According to rVV10, NbWMoSe6 (space group P3m1) has a compression modulus of 50 GPa.
At the DFT-PBEsol level, ytterbium tantalate (space group I4$_1$/amd) shows an atomic volume of 14 Å3/atom. In the lab, YbTaO4 (P2/c) shows a volume of 11.96 Å³/atom (diffraction).
At the GLLB-SC level, C8H12 (space group C2/c) (at 4 GPa) shows a calculated E$_g$^dir of 8.996 eV.
At the revPBE0 level, Ge2 In1 Lu1 O7 (space group C2/m) shows a photon energy at which the absorption coefficient reaches 10 μm⁻¹ of 6.440 eV, a reflectivity at 589 nm of 8.190 %, an optical constant n at 589 nm of 1.802, an imaginary refractive index (589 nm) of 0.000, an optical constant n at 193 nm of 2.143 and an imaginary refractive index (193 nm) of 0.147.
According to PET-OMAD-S (machine-learned potential), Sb1 Sc2 Te1 (space group Pmmn) (cell parameters taken from Sc$_2$SbSe) has a compression modulus of 101 GPa.
According to DFT-HSE06, Zr2CoNi3Ge3 (space group Amm2) (-1% biaxial strain in the (001) plane) has a calculated E$_g$ of 0.0 eV.
At the DFT-HSE06 level, MnFe2In (space group P4/mmm) (remark: doubtful) shows a formation energy per atom of 0.1 eV per atom.
According to DFT-PBEsol, Nb2 Ta3 W3 (space group Immm) has a formation energy per atom of -0.1 eV per atom.